{"compound": "NiB", "space_group": "#63", "system": "+2.25% [100]/[010] shear strain", "method": "PBEsol", "remark": "without LO-TO splitting", "top zone-centre optical mode [cm-1]": 789}
{"compound": "V2SrO6", "space_group": "#12", "system": "6 GPa", "method": "DD-r2SCANH", "calculated energy gap [eV]": 4.40}
{"compound": "Sb2AlNAs2", "space_group": "#156", "method": "HSE06", "volume per atom [Å3/atom]": 24.3}
{"compound": "YNi2Zn4", "space_group": "I4/mmm", "method": "PBEsol+DMFT", "maximum dynamically screened moment of a d shell in the paramagnetic state [μB]": 0.096, "largest unscreened (instantaneous) d-shell local moment [μB]": 0.969, "QP mass enhancement": 1.300}
{"compound": "NbS2", "space_group": "#166", "system": "-1% equibiaxial strain in (0001)", "method": "r2SCAN+D3(BJ)", "lowest ω_opt(Γ) (< 0 if imaginary) [cm-1]": 228.9}
{"compound": "MgB2C2", "space_group": "#140", "method": "r2SCAN", "density ρ [g/cm3]": 2.557, "mean nearest-neighbour distance [Å]": 1.717, "unit-cell parameter a [Å]": 5.265, "lattice constant c [Å]": 6.554, "average distance from the Mg site to its 16 nearest neighbors [Å]": 2.593}
{"compound": "Ag2PdY3", "space_group": "#123", "method": "r2SCAN+D3(BJ)-ATM", "average DOS within approximately ±0.2 eV of the Fermi level [states/eV per atom]": 0.667}
{"compound": "cubic AlNaCs2F6", "system": "+2% equibiaxial strain in (001)", "method": "DD-r2SCANH", "calculated energy gap [eV]": 12.39}
{"compound": "Cr6AlSi", "space_group": "P4/mmm", "method": "PBEsol", "remark": "doubtful", "speed of sound (shear waves, polycrystal) [km/s]": 4.070, "θ_D from elastic constants [K]": 590.9}
{"compound": "2H-YCuO2", "space_group": "P63/mmc", "system": "-0.8% biaxial strain in the (10-10) plane", "method": "r2SCAN", "lowest ω_opt(Γ) (< 0 if imaginary) [cm-1]": 34.11, "mean κ_lat (T = 300 K) [W m-1 K-1]": 19.74, "κ_L (⊥ c, 300 K) [W m-1 K-1]": 18.16, "c-axis component of the lattice thermal conductivity tensor at room temperature [W m-1 K-1]": 22.92, "Tr(κ_L)/3 at room temperature with zero isotopic mass variance [W m-1 K-1]": 20.06}
{"compound": "Cu4LiRh", "space_group": "#216", "method": "vdW-DF-cx", "formation energy from the elements [eV per atom]": 0.09}
{"compound": "AuLuSrS3", "space_group": "#63", "method": "PBEsol", "formation energy from the elements [eV per atom]": -1.57}
{"compound": "β-cristobalite SiO2", "space_group": "I-42d", "system": "+1% uniaxial strain along [100]", "lab value": "unstrained SiO2 (P42/mnm): optical gap 8.75 eV (single crystal, 290 K, optical absorption threshold)", "method": "RS-DDH", "calculated direct band gap [eV]": 10.15}
{"compound": "GaSr2Si", "space_group": "#5", "method": "PBEsol", "volume per atom [Å3/atom]": 28.4}
{"compound": "Ca3AsBr3", "space_group": "#221", "method": "r2SCAN", "calculated direct band gap [eV]": 2.014}
{"compound": "Ga2Sr3S6", "space_group": "#139", "method": "HSE06", "volume per atom [Å3/atom]": 23.9}
{"compound": "InAl2BN4", "space_group": "P-42m", "system": "at 2.5 GPa", "method": "r2SCAN50", "calculated direct band gap [eV]": 6.328}
{"compound": "CdHgSeTe", "space_group": "R3m", "method": "PET-OMAD-S (machine-learned potential)", "volume per atom [Å3/atom]": 31.4}
{"compound": "ZnCdMg2S4", "space_group": "#121", "method": "PBEsol", "G_VRH [GPa]": 20.91, "VRH-averaged elastic modulus E [GPa]": 56.50, "elastic stiffness c11 [GPa]": 80.19, "elastic stiffness c12 [GPa]": 56.09, "elastic stiffness c13 [GPa]": 54.84, "elastic stiffness c33 [GPa]": 76.69}
{"compound": "w-BN", "space_group": "#186", "system": "+1.2% [11-20] uniaxial strain", "lab value": "BN (cubic, F-43m): hole mobility 500 cm²/(V s) (300 K, p-type, acceptor concentration 5e18 cm-3); unstrained BN (F-43m): electron mobility 825 cm²/(V s) (295 K, Hall mobility, Hall effect)", "method": "PBEsol on HSE06 bands with spin–orbit coupling", "orientation-averaged electron mobility at room temperature [cm2/V·s]": 2380, "electron mobility along the stress direction at room temperature [cm2/V·s]": 2162, "electron mobility μ_e at room temperature averaged over directions normal to the stress axis [cm2/V·s]": 2489, "hole mobility μ_h at room temperature (averaged over directions) [cm2/V·s]": 659.6, "longitudinal hole mobility μ_h (along the stress, T = 300 K) [cm2/V·s]": 479.4, "average μ_h normal to the stress axis at room temperature [cm2/V·s]": 749.7}
{"compound": "BeRbK3As2", "space_group": "#160", "method": "r2SCAN", "formation energy from the elements [eV per atom]": -0.55}
{"compound": "Ti2TaC", "space_group": "#194", "system": "cell parameters taken from TaMo2C", "method": "r2SCAN", "mean nearest-neighbour distance [Å]": 2.317, "average distance from the Ti site to its 3 nearest neighbors [Å]": 2.106}
{"compound": "FeCoSnSi3", "space_group": "C2", "method": "PET-OMat-S (machine-learned potential)", "G_VRH [GPa]": 77.90, "VRH-averaged elastic modulus E [GPa]": 198.8, "largest normal-mode wavenumber at the simulation cell's Brillouin-zone center [cm-1]": 347.8, "E_mix (ref. FeCoSn4 and FeCoSi4, both I422) [meV atom⁻¹]": 126.7, "Poisson's ratio from the Hill-averaged bulk and shear moduli": 0.276, "aggregate compressional wave velocity V_P [km/s]": 6.283}
{"compound": "chalcopyrite GaAgS2", "system": "-4.5% equibiaxial strain in (001)", "lab value": "unstrained GaAgS2 (I-42d): static permittivity 8.41 (average over crystal directions)", "method": "r2SCAN", "ε(0)": 9.0}
{"compound": "In7Sn2", "space_group": "P-31m", "method": "r2SCAN", "volume per atom [Å3/atom]": 26.5}
{"compound": "Al5InAs3P3", "space_group": "#156", "system": "-2% equibiaxial strain in (0001)", "method": "PBEsol", "E(ε) − E(0) [meV atom⁻¹]": 9.379, "mean biaxial stress (tension positive) [GPa]": -3.438}
{"compound": "VNbO5", "space_group": "#129", "system": "6 GPa", "method": "PBEsol", "volume per atom [Å3/atom]": 12.6}
{"compound": "NbW2Ta", "space_group": "#216", "method": "LAK", "formation energy from the elements [eV per atom]": -0.02}
{"compound": "SnZn2PtBa", "space_group": "#107", "method": "HSE06", "volume per atom [Å3/atom]": 23.5}
{"compound": "Nb2SnO6", "space_group": "#15", "lab value": "volume 12.87 Å³/atom (diffraction)", "method": "HISS+SOC", "volume per atom [Å3/atom]": 12.8}
{"compound": "delafossite InAgO2", "system": "-1% [11-20] uniaxial strain", "lab value": "unstrained InAgO2 (3-layer polytype, R-3m): smallest direct gap 3.0 eV (powder, diffuse reflectance)", "method": "DSH", "calculated direct band gap [eV]": 3.285}
{"compound": "KLiBe2As2", "space_group": "P-3m1", "method": "PET-OMAD-S+D3(BJ) (machine-learned potential)", "remark": "doubtful: it relaxed to a cell whose proportions differ from the given one's by over 8%", "lowest ω_opt(Γ) (< 0 if imaginary) [cm-1]": 100.5}